GGA-PBEsol gives LiW2O4 (Fd-3m) a density of states within about 0.4 eV of the Fermi energy of 0.393 states/eV per atom.
When PbBa2O4 (I4/mmm) is measured, the density is 7.34 g/cm³ (tetragonal). GGA-PBEsol gives K2NiF4-type PbBa2O4 (remark: doubtful) a mass density of 7.316 g/cm3.
LAK predicts that WGeSi (I4mm) (+0.75% biaxial strain in the (100) plane) has a density of states within about 0.2 eV of the Fermi energy of 0.095 states/eV per atom.
rev-vdW-DF2 predicts that PbZnS2 (R3m) has an a-axis lattice constant of 3.921 Å, a unit-cell parameter c of 23.65 Å, a mass density of 5.326 g/cm3 and a mean distance to the closest neighbouring atom of 2.470 Å.
r2SCAN+rVV10 gives TiPS3 (R-3) a magnetic moment per atom of 0.2 μB per atom.
rev-vdW-DF2 gives a sheet of WAsBr (remark: without LO-TO splitting) a highest-frequency Γ mode without LO–TO splitting of 273 cm^-1.
MACE-MPA-0 (machine-learned potential) predicts that strontium hafnium titanium oxide (Sr2HfTiO6) (Amm2) has an atomic volume of 13 Å³ per atom.
PET-OMAD-S (machine-learned potential) gives Na2AuInP2 (P-4m2) (remark: without LO-TO splitting) a highest-frequency Γ mode without LO–TO splitting of 276 cm^-1.
PET-MAD-S 1.6 (machine-learned potential) gives B2NP (P3m1) (+2% biaxial strain in the (11-20) plane) a strain energy Es of 10.74 meV atom⁻¹ and an average in-plane stress (σxx + σyy)/2 (tensile > 0) of 9.430 GPa.
PET-OMAD-S (machine-learned potential) gives GeS (P6_3mc) (remark: doubtful: it includes the strain energy of another functional's geometry) an E − E_rocksalt of 151.5 meV atom⁻¹.
r²SCAN predicts that YHf2Zr (Pmm2) (+2.4% uniaxial strain along [001]) has an atomic volume of 25 Å³ per atom.
MACE-MPA-0+D3(BJ) (machine-learned potential) predicts that Zr2HfGeO8 (P-4m2) has a formation energy per atom of -3.1 eV atom⁻¹.
optB88-vdW predicts that the Nb-Ag compound NbAg (Cmmm) has a density of states within about 0.2 eV of the Fermi energy of 0.806 states/eV per atom, a mean Fermi speed of 5.277 10⁵ m/s, an arithmetic mean of the Voigt and Reuss shear moduli of 39.13 GPa, an E_VRH of 107.1 GPa, a Poisson's ratio νH in the Hill approximation of 0.369 and an isotropic aggregate VP of 4.509 km/s.
MACE-MPA-0 (machine-learned potential) gives ordered In0.6Al0.4P (R3m) (+2.4% uniaxial deformation along [0001], cell otherwise fixed) a strain energy Es of 5.962 meV atom⁻¹ and a σ_uniaxial (tensile > 0) of 3.239 GPa.
GGA-PBE predicts that the Co-Pd-Ni compound Co2PdNi4 (R-3m) ((0001) biaxial strain, ε = -1.2%) has an atomic volume of 11 Å³ per atom.
RPBE predicts that a sheet of Nb2SnMoS8 has a work function φ of 5.8 eV.
Experimentally, YTaO4 (M fergusonite (monoclinic)) has a highest zone-centre phonon of 825 cm⁻¹ (Raman-active modes only, Raman spectroscopy). GGA-PBEsol predicts that YTaO4 (P-4m2) (remark: without LO-TO splitting) has a highest-frequency Γ mode without LO–TO splitting of 664 cm^-1.
optB88-vdW+U predicts that barium lead hafnium oxide (Ba2PbHfO6) (P4/mmm) has an atomic volume of 15 Å³ per atom.
PW91 gives a sheet of WCu2S2Se2 (biaxial in-plane strain ε = +1.6%) a CBM effective mass of 1.11 m0.
r2SCAN+D4 gives Ag4CuAl5 (P-6m2) (+2.25% shear strain between [11-20] and [0001]) a calculated VBM–CBM gap of 0.0 eV.
GGA-PBEsol predicts that AgGaSn (I4mm) has a density of states within about 0.2 eV of the Fermi energy of 0.417 states/eV per atom.
GGA-PBE gives TaHf2S5Se (P3m1) (+3% uniaxial deformation along [1-100], cell otherwise fixed) a density of states within about 0.2 eV of the Fermi energy of 0.280 states/eV per atom.
In the lab, WMoS2Se2 (alloy, P63/mmc) shows an optical gap of 1.74 eV (nanostructure, UV-Vis absorbance). PBE0 predicts that WMoS2Se2 (P-6m2) (+2.4% biaxial strain in the (0001) plane) has a calculated VBM–CBM gap of 1.3 eV.
GGA-PBEsol gives a sheet of WCSe (biaxial in-plane strain ε = +3%) (remark: doubtful: the gap is so narrow that the bands may be crossed or inverted) a calculated VBM–CBM gap of 0.0 eV.